According to DFT-PBEsol, Co3Ni4Cu [P3m1] (-1% biaxial strain in the (10-10) plane) has a magnetization M of 0.9 Bohr magnetons per atom.

According to MACE-MPA-0 (machine-learned potential), CuTi [P-6m2, hexagonal] (-0.8% biaxial strain in the (0001) plane) has a mean atomic volume of 14 Å^3/atom. In the lab, unstrained CuTi (P4/mmm) shows a volume of 14.08 Å³/atom (diffraction).

According to PBE0@PBE, BP [P-6m2] has a calculated minimum direct energy gap of 1.804 eV. Measurements on BP (F-43m) find a smallest direct gap of 4.25 eV (film, photo- and electroreflectance).

According to DFT-PBE, ordered Ge₀.₁Si₀.₉ [R3m, rhombohedral] (-2.25% biaxial strain in the (0001) plane, other dimensions held) has a ⟨dNN⟩ of 2.337 Å, a distance from germanium to the closest atom in its first coordination shell of 2.355 Å and a longest center-to-vertex distance in the Ge coordination polyhedron of 2.400 Å.

At the DFT-PBE level, SnCuInAg [Pm, monoclinic] (at 1.5 GPa) shows an average DOS within approximately ±0.2 eV of the Fermi level of 0.341 states/eV per atom.

According to DFT-r2SCAN, Mn2FeCo [Immm] has an average DOS within approximately ±0.2 eV of the Fermi level of 0.756 states/eV per atom, a Fermi velocity averaged over the Fermi surface of 3.317 10⁵ m/s, a spin polarization near the Fermi level of -34.12 % and a highest spin moment of any atom of 3.192 μB.

At the DFT (LDA) level, ordered Zr₀.₅Ti₀.₅O₂ [P2₁, monoclinic] (+1.5% uniaxial strain along [010]) shows a longest center-to-vertex distance in the Zr coordination polyhedron of 2.199 Å and a ⟨ε⊥⟩ of -0.662 %.

According to DFT-PBE, rhombohedral Cr2S3 [R-3] (remark: not the ground state) has a formation energy from the elements of -0.7 eV/atom. When Cr2S3 (phase not stated) is measured, the formation enthalpy is -110 kcal/mol (298 K).

At the DFT (LDA) level, AuCu3-type In₃Sc [Pm-3m, cubic] shows a formation energy from the elements of -0.4 eV/atom.

At the DFT-PBE level, ordered PbZr₀.₅Ti₀.₅O₃ [Fm-3m, cubic] shows a formation energy from the elements of -2.4 eV/atom.

At the PBE+D3(BJ) level, SnReWSe₆ [Cm, monoclinic] (+1% biaxial strain in the (001) plane) shows a total energy per atom referenced to zero strain of 1.418 meV atom⁻¹ and an average in-plane normal stress (+ tensile, − compressive) of 1.097 GPa.

According to DFT-PBEsol, GaAgSeTe [Cc, monoclinic] (-1.2% biaxial strain in the (001) plane) (remark: doubtful: the gap is so narrow that the bands may be inverted) has an effective mass of electrons of 0.04 mₑ.

According to DFT-PBEsol, ordered Al₀.₂Sc₀.₈N [R-3m, rhombohedral] (remark: doubtful: the gap is so narrow that the bands may be crossed or inverted) has a calculated bandgap energy of 0.1 eV.

According to DFT-r2SCAN, CoCdAs₂O₇ [C2/c, monoclinic] has a highest spin moment of any atom of 2.690 μB.

At the DFT-r2SCAN level, Ni₂Nb₂ScO₉ [Cmc2₁, orthorhombic] shows a magnetization M of 0.2 Bohr magnetons per atom.

According to DFT-PBEsol, BaPbZr2O6 [I4mm] has a mean atomic volume of 15 Å^3/atom.

According to HSE06@PBE, Zr₂HfGeO₈ [I-4, tetragonal] (+1% biaxial strain in the (001) plane) has a calculated bandgap energy of 6.1 eV.

At the DFT-PBE level, ordered Sc₀.₅Al₀.₅N [P4/mmm, tetragonal] (at 6 GPa) shows a mean atomic volume of 10 Å^3/atom.

According to PET-OMat-S (machine-learned potential), HfW2Ge3Si3 [I4mm] has a B0 of 161 GPa.

At the DFT-PBEsol level, HgZn2Sn [F-43m] (at 3 GPa) shows a mean atomic volume of 19 Å^3/atom.

According to DFT-r2SCAN, ordered Sn₀.₁₂₅Si₀.₈₇₅C [Pm, monoclinic] has a lowest zone-center optical phonon frequency (negative if imaginary) of 126.9 1/cm, an average ε∞ of 6.962 and a n∞ (orientational average) of 2.639.

According to DFT-PBEsol, ordered Hf₀.₁₂₅Ti₀.₈₇₅Si [Pmmm, orthorhombic] (-0.8% uniaxial strain along [010]) has an average DOS within approximately ±0.4 eV of the Fermi level of 0.592 states/eV per atom, a total energy per atom referenced to zero strain of 0.497 meV atom⁻¹ and a uniaxial stress (+ tensile, − compressive) of -1.308 GPa.

According to DFT-r2SCAN, YH2Cl [P6/mmm] has an effective mass of electrons of 0.65 mₑ.

According to PBE+D3(BJ), ordered Hf₀.₅Zr₀.₅S₂ [P2/m, monoclinic] has a unit-cell edge length a of 5.743 Å, a b lattice parameter of 3.622 Å, a c lattice constant of 6.269 Å, a volumetric mass density of 5.068 g/cc, a ⟨dNN⟩ of 2.543 Å and a conventional unit cell angle β of 90.02 °.

According to DFT-PBE, ordered BaHf₀.₅Zr₀.₅O₃ [P4/mmm, tetragonal] (-2.4% biaxial strain in the (110) plane) has an effective mass of electrons of 0.49 mₑ.

According to DFT-r2SCAN, NbScSr₂O₆ [I4/m, tetragonal] (+1.5% uniaxial strain along [100]) has a calculated minimum direct energy gap of 3.471 eV.

At the rev-vdW-DF2 level, MoReS2Te2 [P-6m2] shows a mean atomic volume of 22 Å^3/atom.

At the DFT-PBEsol level, AuPd [R-3m, rhombohedral] (-1% biaxial strain in the (0001) plane) shows a mean atomic volume of 16 Å^3/atom.

At the DFT-PBE level, FeMnSr₂O₆ [Fm-3m, cubic] (remark: doubtful) shows an average DOS within approximately ±0.2 eV of the Fermi level of 0.257 states/eV per atom and a spin polarization near the Fermi level of 55.61 %.

At the DFT-PBEsol level, FeTeSe [Pmn2₁, orthorhombic] (-1.5% uniaxial strain along [010]) shows a unit-cell edge length a of 3.722 Å, a b lattice parameter of 4.870 Å, a c lattice constant of 5.952 Å, a volumetric mass density of 8.079 g/cc, a ⟨dNN⟩ of 2.405 Å and a distance from iron to the closest atom in its first coordination shell of 2.374 Å.

At the DFT-PBE level, Pd₃CoSi₈ [Pmmm, orthorhombic] shows a mean atomic volume of 15 Å^3/atom.

At the MACE-MPA-0 (machine-learned potential) level, Sb₄PO₄I [C2/m, monoclinic] shows a formation energy from the elements of -0.9 eV/atom.